First-principles data

formula, space group, system, functional, remark, volume [Å³ per atom], experiment
Ti3MoCo2, Fmm2, +3% uniaxial strain along [100], SevenNet-0 (machine-learned potential), -, 14.6, -
AuNi2SbO4, P2/m, -, GGA-PBEsol, -, 12.5, -
monoclinic Sr2V3O9, "Cc, no. 9", -, PBE+U, -, 13.8, -
monoclinic ZrWS4, "P2/m, no. 10", -, rVV10, -, 20.4, -
orthorhombic ZnFeNiO4, "Imma, no. 74", (100) in-plane biaxial strain of +0.5%, CHGNet 0.3.0 (machine-learned potential), -, 10.7, -
spinel CdIn2Se4, -, -, GGA-PBE, -, 27.7, -
monoclinic Ge4SeSTe2, "P2/m, no. 10", -, MACE-MPA-0 (machine-learned potential), -, 24.1, -
orthorhombic MoSb2, "Pnnm, no. 58", (001) in-plane biaxial strain of +0.8%, PET-OMat-S (machine-learned potential), -, 24.8, -
CrBr2, C2/m, at 3 GPa, DFT-LDA, not the ground state; doubtful: it relaxed to a cell whose proportions differ from the given one's by over 8%, 21.8, -
rhombohedral CsGeI3, -, -, PBEsol+D3(BJ), doubtful: this method may have relaxed the cell to another structure than the given one, 37.8, "volume = 42.79 Å³/atom (293 K, diffraction)"
orthorhombic Mo2IrCu, "Pmm2, no. 25", -, GGA-PBEsol, -, 14.0, -
cubic KLaHf2O6, "Fm-3m, no. 225", -, MACE-MPA-0 (machine-learned potential), -, 14.0, -
monoclinic CoPtNi2Si4, "Pm, no. 6", (001) in-plane biaxial strain of +1.2%, GGA-PBEsol, -, 12.7, -
alpha-Cr2O3, -, at 7.5 GPa, PET-OMat-S (machine-learned potential), -, 9.9, "Cr2O3 (R-3c) at ambient pressure: volume = 9.64 Å³/atom (298 K, diffraction)"
tetragonal BiSbO4, "P-4m2, no. 115", -, SevenNet-0 (machine-learned potential), -, 13.3, "BiSbO4 (C2/c): volume = 12.86 Å³/atom (293 K, diffraction)"
WS2, P63/mmc, -, PET-OMat-S+D3(BJ) (machine-learned potential), -, 17.6, volume = 17.68 Å³/atom (diffraction)